zirconium nitride bromide, nanosheet by PBEsol => electron affinity 4.63 eV
HfSSe in C2/m by PET-OMAD-S+D3(BJ) (machine-learned potential) => lowest optical phonon at the zone centre (negative if imaginary) 60.29 cm⁻¹
SnSiO4 in Cmmm by GW (G0W0 from LDA) => computed smallest direct gap 4.301 eV
Ba3Ti2PbO9 in Amm2, at 16 GPa by PBE => volume 12.8 Å³/atom
K2Co2Nb4O13 in C2/m by PBE+U => magnetic moment 0.29 μB/atom
Pb2SnTiO6 in P4/mmm by PBE => computed band gap 1.84 eV
GeSi7 in P-4m2, -3% biaxial strain parallel to (001), zero out-of-plane strain by GW (G0W0 from PBE) => computed smallest direct gap 1.165 eV
KNaCr2Se4 in C2/m, spin-unpolarized by PBEsol => volume 19.4 Å³/atom
perovskite-type Sc3BIn by MACE-MPA-0 (machine-learned potential) => volume 20.1 Å³/atom [measured: volume 18.96 Å³/atom (diffraction)]
Ge2SnTiO6 in P4/mmm by HSE06 => computed smallest direct gap 3.152 eV
defect chalcopyrite cadmium thioaluminate, at p = 4 GPa by PBE (remark: doubtful) => hole mass (harmonic mean over directions) 0.616 m_e
CrSiTe3, sheet, +3% biaxial strain in its plane by HSE06 => electron affinity 4.46 eV
ZrGa8 in I4/mmm by LDA => density of states within about 0.2 eV of the Fermi level 0.573 states/eV per atom
Mg3Y2As4 in P-43m by mBJ => electron effective mass 0.50 m_e
ZrAl5C6 in C2/m by MACE-MPA-0 (machine-learned potential) => lowest optical phonon at the zone centre (negative if imaginary) 104.7 cm⁻¹
Ba2ZrSnO6 in P4/mmm, biaxially strained by +1.2% in the (001) plane by MACE-MPA-0 (machine-learned potential) => volume 15.3 Å³/atom
cubic SrVO3 by BLYP => volume 11.9 Å³/atom [measured: volume 11.33 Å³/atom (diffraction)]
HgMgS2 in P3m1 by PBE+D3(BJ) => lowest optical phonon at the zone centre (negative if imaginary) 41.13 cm⁻¹
AgCuS2 in P21/c, +1.5% biaxial strain in the (001) plane, other dimensions held by PBE => density of states within about 0.2 eV of the Fermi level 0.402 states/eV per atom, energy relative to the unstrained cell 3.042 meV/atom, mean in-plane stress, positive in tension 1.705 GPa
LaNiZn in P-62m by r²SCAN => density of states within about 0.2 eV of the Fermi level 0.696 states/eV per atom
α-potassium carbonate in P63/mmc by r²SCAN => volume 16.2 Å³/atom [measured: K2CO3 (P21/c): volume 15.66 Å³/atom (diffraction)]
zinc tin antimonide in I-42d by PBEsol => volume 31.1 Å³/atom
nickel bismuthide in Fm-3m, using the CuBi cell parameters by PBEsol => density of states within about 0.2 eV of the Fermi level 0.708 states/eV per atom, mean Fermi velocity 7.724 10⁵ m/s, largest spin moment on one atom 0.000 μB
lithium thiogallate in Amm2 by PET-MAD-S 1.6 (machine-learned potential) => volume 19.1 Å³/atom [measured: LiGaS2 (Pna21): volume 20.01 Å³/atom (diffraction)]
Zr3Ti5Si8 in Pmm2, at p = 2 GPa by r²SCAN => volume 15.8 Å³/atom
ScNbC2 in R-3m by rSCAN => density of states within about 0.2 eV of the Fermi level 0.140 states/eV per atom
In3PAsSb in P3m1 by PET-OMat-S (machine-learned potential) => shear modulus (Hill average) 21.36 GPa, Young's modulus (Hill average) 55.22 GPa, elastic constant C11 76.00 GPa, elastic constant C12 28.94 GPa, elastic constant C13 26.44 GPa, elastic constant C33 84.11 GPa
T-lanthanum cuprate in I4/mmm, +3% biaxial strain parallel to (001), zero out-of-plane strain by SevenNet-0 (machine-learned potential) => energy relative to the unstrained cell 22.73 meV/atom, mean in-plane stress, positive in tension 8.049 GPa
Au6GaSb in Pmm2 by PBE+D3(BJ) => density of states within about 0.2 eV of the Fermi level 0.312 states/eV per atom
RbOH in P21/m, -0.75% biaxial strain in the (010) plane by PBEsol => lattice constant a 4.119 Å, lattice constant b 4.141 Å, lattice constant c 5.914 Å, density 3.484 g/cm³, mean distance to the nearest neighbour 1.569 Å [measured: unstrained RbOH (P21/m): density 3.2 g/cm³ (298 K)]
InAlCO in P3m1, biaxially strained by -2.4% in the (0001) plane by PET-OMAD-S (machine-learned potential) => volume 13.3 Å³/atom
HfTiPt2S8 in C2/m by HSE06 => computed smallest direct gap 1.554 eV